Computed values

GGA-PBEsol gives orthorhombic AlScMgO$_{4}$ (Imma) an energy of formation of -3.15 eV per atom.

OFR2 gives LaTaGe (P4/nmm) an energy of formation of -0.56 eV per atom.

PET-MAD-S 1.6 (machine-learned potential) gives tetragonal ZnSrSi (I4$_{1}$md) an energy of formation of -0.47 eV per atom.

RPA@r2SCAN gives Sc3RhNi2 (P4/mmm) an energy of formation of -0.66 eV per atom.

PET-OMat-S (machine-learned potential) gives trigonal Al$_{3}$TlP$_{4}$ (P3m1) an energy of formation of -0.38 eV per atom.

vdW-DF-cx predicts that orthorhombic BaSi (Pnma) has an energy of formation of -0.58 eV per atom. Experiment gives BaSi (Cmcm) a formation enthalpy of -100.2 kJ/mol (powder, Knudsen effusion vapour pressures).

LDA gives orthorhombic Co$_{2}$N (Pnnm) an energy of formation of -0.40 eV per atom.

rVV10 gives monoclinic BiScSe$_{2}$Cl$_{2}$ (Cm) an energy of formation of -1.36 eV per atom.